Q: What does r2SCAN give for TaPtSi [Pnma]?
A: The density is 14.80 g/cm³, the mean distance to the nearest neighbour is 2.472 Å, the lattice constant a is 6.441 Å, the lattice constant b is 3.804 Å, the lattice constant c is 7.402 Å and the mean distance from the Pt site to its 12 nearest neighbours is 2.786 Å.
When TaPtSi (Pnma) is measured, a = 6.406, b = 3.805, c = 7.38 Å (powder XRD, on the paper's own axes).

Task: estimate the HSE06 result for CaGeTe$_{2}$ [P4/mmm].
Answer: density 5.142 g/cm³ and mean distance to the nearest neighbour 3.093 Å